{"compound": "HfZrNb2N4", "space_group": "P3m1", "system": "W substituting for Nb (site 1 of 2), 1 in 8", "method": "r2SCAN+SOC", "electronic density of states near the Fermi level (within about 0.4 eV) [states/eV per atom]": 0.246}
{"compound": "BaSnF6", "space_group": "Fm-3m", "system": "(001) surface, 13.6 Å film", "method": "LAK", "calculated band gap [eV]": 6.1}
{"compound": "Zr10Si7", "space_group": "P-31m, trigonal", "method": "r²SCAN", "electronic density of states near the Fermi level (within about 0.4 eV) [states/eV per atom]": 0.555}
{"compound": "Pt2AgTe3", "space_group": "P-3m1, trigonal", "method": "r2SCAN+SOC", "remark": "doubtful: it includes the strain energy of another functional's geometry", "heat of formation [eV/atom]": -0.3}
{"compound": "Zn2GaNO2", "space_group": "Cmc21, orthorhombic", "system": "lead substitutional on gallium, 1 in 6", "method": "GGA-PBEsol", "substitutional energy [eV]": 3.6}
{"compound": "MoPt3Pd3(0001) slab", "space_group": "P63/m, hexagonal", "system": "11.2 Å film", "method": "vdW-DF3-opt2", "workfunction [eV]": 5.5}
{"compound": "TiCrC", "space_group": "R3m, rhombohedral", "method": "HSE", "remark": "doubtful: it includes the strain energy of another functional's geometry", "heat of formation [eV/atom]": 0.0}
{"compound": "Rb2Te5", "space_group": "C2/m, monoclinic", "system": "neutral vacancy on the rubidium sublattice, 28-atom cell, Rb-rich", "method": "GGA-PBEsol", "defect formation enthalpy ΔHf [eV]": 2.4}
{"compound": "M'-yttrium tantalate", "system": "sodium substitutional on tantalum, 25% Na", "method": "r2SCAN+D3(BJ)-ATM", "net magnetic moment of the simulation cell (spin only) [μB]": 4, "largest local spin magnetic moment μ_spin [μB]": 0.785}
{"compound": "Na2HOBr", "space_group": "P21/m", "system": "neutral H vacancy, 30-atom cell", "method": "r²SCAN", "mean radial displacement of the defect's first coordination shell (positive outward) [Å]": 0.090, "max. displacement of host atoms [Å]": 0.168}
{"compound": "MnAu2Sn6(001) slab", "space_group": "Immm, orthorhombic", "system": "14.3 Å film", "method": "optB86b-vdW", "total magnetic moment per atom [μ_B/atom]": 0.2}
{"compound": "MnNi4Si6", "space_group": "I-42m, tetragonal", "method": "MACE-MPA-0 (machine-learned potential)", "Hill shear modulus [GPa]": 55.60, "Young's modulus (Voigt–Reuss–Hill average) [GPa]": 146.9, "stiffness matrix element C11 [GPa]": 214.1, "stiffness matrix element C12 [GPa]": 106.3, "stiffness matrix element C13 [GPa]": 101.5, "stiffness matrix element C33 [GPa]": 189.3}
{"compound": "BaScTe3(001) slab", "space_group": "C2/m, monoclinic", "system": "8.1 Å film", "method": "HSE", "electron affinity [eV]": 4.2}
{"compound": "Mn3P(001) slab", "space_group": "Cmcm, orthorhombic", "system": "6.9 Å film", "method": "HSE", "remark": "not the ground state", "total magnetic moment per atom [μ_B/atom]": 3.0}
{"compound": "strontium tungstate (SrWO4)", "space_group": "P2/c, monoclinic", "method": "GGA-PBEsol", "heat of formation [eV/atom]": -2.7, "lab value": "SrWO4 (I41/a): formation enthalpy = -1639 kJ/mol (298 K, Barin's thermochemical tables)"}
{"compound": "ordered Cd0.75Zn0.25S0.75Te0.25(010) slab", "space_group": "Cm, monoclinic", "system": "10.3 Å film", "method": "GGA-PBEsol", "surface formation energy [J/m2]": 0.2}